First-principles data

formula  symmetry  theory  volume [Å^3/atom]  observed
monoclinic Pd8Si2S  C2/m, #12  PBEsol  14.2  -
monoclinic Sn2SrRb2Se4  C2/m, #12  HSE06  33.8  -
trigonal PdCoSb2  P-3m1, #164  GAM  19.0  -
monoclinic Au2Y2Sr2SeS5  Pm, #6  HSE06  24.1  -
tetragonal Rh2VTi  P4/mmm, #123  SG4  13.8  -
RbCuCl3  I4/mmm  r²SCAN  24.2  RbCuCl3 (Pbcn): volume = 25.63 Å³/atom (diffraction)
monoclinic Ga6Se5S  Cm, #8  SevenNet-l3i5+D3(BJ) (machine-learned potential)  24.1  -
orthorhombic Ba2Li4As3P  Amm2, #38  HSE06  21.3  -
monoclinic TlCs2As  P2_1/m, #11  HSE06  42.5  -
monoclinic Pd6Pt3Al2Li  C2/m, #12  HSE06  14.5  -
rhombohedral CrCuS2  R3m, #160  SevenNet-l3i5 (machine-learned potential)  16.4  volume = 16.20 Å³/atom (4 K, diffraction)
trigonal AlLaSi2  P-3m1, #164  PBEsol  21.1  volume = 21.80 Å³/atom (diffraction)
rhombohedral Bi3In4SbO8  R-3m, #166  r²SCAN  16.5  -
Rb2TeBr2Cl2I2  C2/m  r²SCAN  37.5  -
monoclinic Fe2YLaCSi2  Cm, #8  PBEsol  16.0  -
tetragonal Cu2Pd5NiPt4  I4/mmm, #139  MACE-MPA-0 (machine-learned potential)  14.6  -